- Ge3In2O6 (I4/mmm): GGA-PBEsol (remark: without LO-TO splitting) highest-frequency Γ mode without LO–TO splitting 741 cm^-1
- TiHfCN (P4/mmm), +2% (001) biaxial strain: r²SCAN atomic volume 11 Å3/atom
- CuSnAl4O8 (C2/m): GGA-PBEsol formation enthalpy -2.3 eV atom⁻¹
- PbFe2TiO6 (R3): GGA-PBEsol (remark: doubtful) effective mass of electrons 4.75 m₀
- NaY2FeO6 (R-3): r²SCAN magnetization M 0.3 μB per atom
- Pb3ZrHf2O9 (P4/mmm): GGA-PBE calculated smallest direct gap 2.416 eV
- Hf3SnO8 (Cmmm): GGA-PBEsol atomic volume 11 Å3/atom
- Sc5YN6 (C2/m), +3% uniaxial strain parallel to [100]: PET-OMat-S (machine-learned potential) strain energy 9.616 meV per atom, stress along the uniaxial loading direction (positive for tension) 8.106 GPa
- Ag3Mo (Fm-3m): GGA-PBE (remark: not the ground state) largest on-site spin moment 0.757 μB
- SnGe7S8 (Cm): rVV10 (remark: doubtful) effective mass of electrons 0.31 m₀
- ordered HfS0.5SeTe0.5 (Cm), -1.2% uniaxial strain parallel to [001]: PBE+D3(BJ) longest S–neighbour distance in the first coordination sphere 2.546 Å, mean lateral strain ε_lat 0.219 %
- Mg2Ni2OF6 (Fd-3m): PBE+U largest on-site spin moment 1.830 μB
- NbAl2 (Fm-3m): SevenNet-l3i5 (machine-learned potential) atomic volume 21 Å3/atom
- cinnabar-type HgSe: PBEsol+D3(BJ) atomic volume 24 Å3/atom; vs expt.: HgSe (F-43m): volume 28.07 Å³/atom (diffraction)
- antiperovskite Sc3InB (Pm-3m), at 3 GPa: GGA-PBEsol mean density of states in a window of roughly ±0.2 eV centred on E_F 1.094 states/eV per atom
- ordered Na0.75Li0.25NiF3 (Pm): PBE+U magnetization M 0.0 μB per atom
- MoReSe4, two-dimensional structure, same cell size and shape as MoReS4: LDA mean density of states in a window of roughly ±0.2 eV centred on E_F 0.370 states/eV per atom
- AlAg (C2/m), -0.5% (100) biaxial strain: GGA-PBE cell parameter a 9.805 Å, length of lattice vector b 2.925 Å, unit cell dimension c 4.759 Å, ρ 6.615 g/cc, average nearest-neighbor distance ⟨d_NN⟩ 2.780 Å, minimum first-shell distance around Ag 2.780 Å
- Ag2Cu2PF (P4mm), at 5 gigapascals: PBE+rVV10L mean density of states in a window of roughly ±0.2 eV centred on E_F 0.214 states/eV per atom
- ThIr5 (P6/mmm): optB86b-vdW mean density of states in a window of roughly ±0.2 eV centred on E_F 1.096 states/eV per atom
- Pb2HfTiO6 (Pmm2), -0.5% biaxial strain in the (100) plane: GGA-PBEsol cell parameter a 4.029 Å, length of lattice vector b 7.896 Å, unit cell dimension c 4.158 Å, ρ 9.248 g/cc, average nearest-neighbor distance ⟨d_NN⟩ 2.040 Å, minimum first-shell distance around Pb 2.486 Å
- In2GaP2As (Imm2): LDA reciprocal of the direction-averaged inverse hole effective mass 0.100 m₀
- CdZnSSe (P3m1): PET-OMAD-S (machine-learned potential) softest optical mode frequency at q = 0 (negative if unstable) 28.57 cm^-1
- ordered Mg0.5Cd0.5S (P3m1), uniaxial strain ∥ [11-20]: -3%, transverse dimensions constant: GGA-PBEsol average nearest-neighbor distance ⟨d_NN⟩ 2.444 Å, minimum first-shell distance around Cd 2.492 Å, longest Cd–neighbour distance in the first coordination sphere 2.504 Å